SevenNet-0 (machine-learned potential) predicts that MgZnSiO4 [Imma] (+1.2% uniaxial strain along [001]) has a volume of 9.9 Å³ per atom. PET-OMAD-S (machine-learned potential) predicts that R8 Si [R-3] has a volume of 17.6 Å³ per atom. Measurements on Si (Fd-3m) find a volume of 20.02 Å³/atom (298 K, diffraction). DFT (LDA) gives FeAsS [P21/c] (+2% biaxial strain in the (100) plane) (remark: doubtful) a mean electron effective mass of 0.93 electron masses. HSE06@PBE predicts that rhombohedral CaSrSTe [R3m] (under uniaxial strain of +1% in the [0001] direction) has a theoretical smallest direct gap of 3.175 eV. MACE-MPA-0 (machine-learned potential) gives FeMnB2 [I-4m2] a lowest optical phonon at the zone centre (negative if imaginary) of 187.6 cm⁻¹. DFT (r2SCAN) gives monoclinic VTaNb₄C₂N₄ [Cm] a density of states within about 0.4 eV of the Fermi level of 0.468 states/eV per atom. DFT (PBEsol) predicts that BC8 elemental tin (under uniaxial strain of +2% in the [001] direction) has a density of 6.231 g/cm³, a mean distance to the nearest neighbour of 2.854 Å, a shortest distance from Sn to its first shell of neighbours of 2.854 Å, a longest distance from Sn to its first shell of neighbours of 2.863 Å and a mean transverse strain of -0.612 %. As measured, unstrained Sn (white tin, I41/amd) has a density of 7.29 g/cm³ (288 K). HSE03 predicts that a nanosheet of GeSSe has a theoretical band gap of 0.60 eV.